1. TlIn2 (space group P6/mmm): PBE ρ$_{calc}$ 8.261 g/cm^3, mean nearest-neighbour distance 3.228 Å, length of lattice vector a 5.444 Å, cell length c 3.399 Å, average nearest-neighbor distance at the 11-coordinate In site 3.424 Å
2. Ti (space group No. 191): r2SCAN electronic density of states near the Fermi level (within about 0.4 eV) 0.912 states/eV per atom
3. KMgSb (space group No. 129), -2% biaxial strain in the (001) plane: PET-OMat-S (machine-learned potential) (remark: without LO-TO splitting) top zone-centre optical mode 265 1/cm
4. TiRu$_3$Al$_6$ (space group No. 38), at 10 GPa: rev-vdW-DF2 calculated VBM–CBM gap 0.00 eV
5. MoCu$_5$ (space group No. 167), +3% biaxial strain in the (0001) plane, other dimensions held: EAM (force field) strain energy per atom 11.73 meV/atom, ⟨σ$_∥$⟩ (tension positive) 4.761 GPa
6. Ta$_3$Nb$_3$C$_2$As$_4$ (space group No. 164): PBEsol electronic density of states near the Fermi level (within about 0.4 eV) 0.698 states/eV per atom
7. In4Al2PSb5 (space group P3m1): PBEsol formation energy per atom -0.06 eV atom⁻¹
8. Li$_3$Ag (space group No. 225), +2.4% biaxial strain in the (001) plane: PBEsol electronic density of states near the Fermi level (within about 0.2 eV) 0.366 states/eV per atom, avg. Fermi velocity v$_F$ 7.716 10⁵ m/s, strain energy per atom 0.744 meV/atom, ⟨σ$_∥$⟩ (tension positive) 0.268 GPa
9. galena (PbS), +1.2% uniaxial strain along [001]: r2SCAN strain energy per atom 1.548 meV/atom, uniaxial stress (tension positive) 1.567 GPa
10. L12 ScAl$_3$: PBEsol volume per atom 16.8 A^3/atom
11. Pb$_4$Se$_3$S (space group No. 221): PBEsol volume per atom 27.6 A^3/atom
12. WO2, sheet: PBEsol (remark: without LO-TO splitting) top zone-centre optical mode 712 1/cm
13. Mo$_6$InS$_8$ Chevrel phase: PBEsol volume per atom 17.9 A^3/atom
14. Ti$_7$C$_3$N$_4$ (space group No. 107), +3% biaxial strain in the (001) plane, other dimensions held: PBEsol mean nearest-neighbour distance 2.113 Å, shortest Ti nearest-neighbour distance 2.095 Å, first-shell Ti bond distance (max.) 2.184 Å
15. orthorhombic CaMnO$_3$: PBE+U length of lattice vector a 5.398 Å, lattice constant b 7.546 Å, cell length c 5.318 Å; vs observed: a = 7.465 Å (perovskite, pseudocubic doubled cell, 90% of Mn is Mn4+, on the paper's own axes)
16. HgMg3S3Se (space group P3m1), on the lattice of HgCd3S3Se: PBE second-order elastic constant C$_{13}$ 17.64 GPa, second-order elastic constant C$_{33}$ 66.57 GPa, second-order elastic constant C$_{44}$ 16.35 GPa, ν (Hill average) 0.269, polycrystalline longitudinal elastic wave velocity v$_l$ 4.151 km/s, polycrystalline shear wave velocity 2.334 km/s
17. CoFePtNi$_9$ (space group No. 99): MACE-MPA-0 (machine-learned potential) lowest ω$_{opt}$(Γ) (< 0 if imaginary) 92.24 1/cm
18. Pt4GeSi3 (space group Pm), -0.5% uniaxial strain along [010]: PET-MAD-S 1.6 (machine-learned potential) strain energy per atom 0.178 meV/atom, uniaxial stress (tension positive) -0.601 GPa
19. half-Heusler MgCuSn: LDA volume per atom 18.7 A^3/atom; vs observed: volume = 20.09 Å³/atom (diffraction)
20. CaMg$_2$Sb$_2$ (space group No. 164): r2SCAN+D4 reciprocal of the direction-averaged inverse hole effective mass 0.245 m_e, G$_{Hill}$ 30.34 GPa, polycrystalline Young's modulus (Hill) 74.19 GPa, second-order elastic constant C$_{11}$ 88.88 GPa, second-order elastic constant C$_{12}$ 29.99 GPa
21. In2B2N3As (space group Cm): mBJ (remark: doubtful: the gap is so narrow that the bands may be crossed or inverted) calculated VBM–CBM gap 0.12 eV
22. Ag$_2$GaAlO$_4$ (space group No. 164): PBEsol ρ$_{calc}$ 6.831 g/cm^3, mean nearest-neighbour distance 1.990 Å, length of lattice vector a 2.934 Å, cell length c 12.27 Å, average nearest-neighbor distance at the 2-coordinate Ag site 2.083 Å
23. Al$_6$PN$_5$ (space group No. 157): PET-OMAD-S (machine-learned potential) formation energy per atom -1.22 eV atom⁻¹
24. InGaAlSb3 (space group P3m1), +1.5% biaxial strain in the (0001) plane: AM05 strain energy per atom 3.798 meV/atom, ⟨σ$_∥$⟩ (tension positive) 1.429 GPa